DFT results

r2SCAN gives Co₃Ni₂Ag [P4/mmm] a density of 9.370 g/cc, a mean nearest-neighbour distance of 2.493 Å, an a-axis lattice constant of 2.512 Å, a unit-cell parameter c of 11.29 Å and an average Ag-site bond length (12 nearest neighbors) of 2.700 Å.
Experimentally, Bi2SeO5 (Aem2) has a volume of 15.91 Å³/atom (293 K, diffraction). rVV10 predicts that α-Bi2SeO5 [Aem2] has an average volume per atom of 16.4 Å³/atom.
rigid-ion Morse (force field) predicts that ZnMg₃O₄ [Pmmm] (at 16 GPa) has an average volume per atom of 8.7 Å³/atom.
PET-MAD-S 1.6 (machine-learned potential) gives MgGa2SnAs4 [I-42m] a lowest zone-center optical phonon frequency (negative if imaginary) of 73.65 cm⁻¹, a Tr(κL)/3 at room temperature of 16.36 W/(m K), a phonon thermal conductivity κph in the plane normal to c at room temperature of 16.49 W/(m K), a lattice thermal conductivity parallel to c (300 K) of 16.09 W/(m K) and an isotopically pure lattice thermal conductivity κ_pure at room temperature, averaged over x, y and z of 16.72 W/(m K).
LDA (VWN) gives RuSF [P3m1] a net magnetization of 0.00 μ_B/atom.
LDA predicts that SnNi [P6₃/mmc] (-1.5% uniaxial strain along [0001]) has an average DOS within approximately ±0.2 eV of the Fermi level of 0.488 states/eV per atom, a mean carrier speed at the Fermi energy of 7.454 10⁵ m/s, a strain energy Es of 1.744 meV per atom and a uniaxial stress σ (positive in tension) of -2.296 GPa.
rVV10 predicts that HfTeSe [C2/m] (at 4 GPa) has an average DOS within approximately ±0.2 eV of the Fermi level of 0.172 states/eV per atom.
optPBE-vdW gives In₃AgAs₂S₂ [P4̄m2] (at 3 GPa) a lowest zone-center optical phonon frequency (negative if imaginary) of 22.14 cm⁻¹.
PET-OMAD-S (machine-learned potential) gives Zn₃CaO₄ [Pm3̄m] a bulk modulus B0 of 162 GPa.
PBEsol gives Sn₃La₄Ge [Cm] a bulk modulus B0 of 64 GPa.
r2SCAN gives gallium orthovanadate [Cmcm] (remark: doubtful) an average electron effective mass of 3.26 m0.
v2-sregTM gives PbNi₂O₄ [Fd3̄m] an average DOS within approximately ±0.4 eV of the Fermi level of 0.285 states/eV per atom, a DOS spin polarization near EF of 50.55 % and a largest single-site spin moment (m_max) of 1.567 Bohr magnetons.
r2SCAN gives Pt₂Ni₃Co [P3m1] a density of 13.75 g/cc, a mean nearest-neighbour distance of 2.508 Å, an a-axis lattice constant of 2.629 Å, a unit-cell parameter c of 12.61 Å and an average Pt-site bond length (12 nearest neighbors) of 2.705 Å.
LDA predicts that SiGe₃ [R3m] has a formation energy of 0.01 eV atom⁻¹.
PBEsol predicts that FeSi-type ruthenium monosilicide [P2₁3] has an average volume per atom of 12.9 Å³/atom.
r2SCAN predicts that Mg2AgInS4 [Cm] has a formation energy of -1.09 eV atom⁻¹.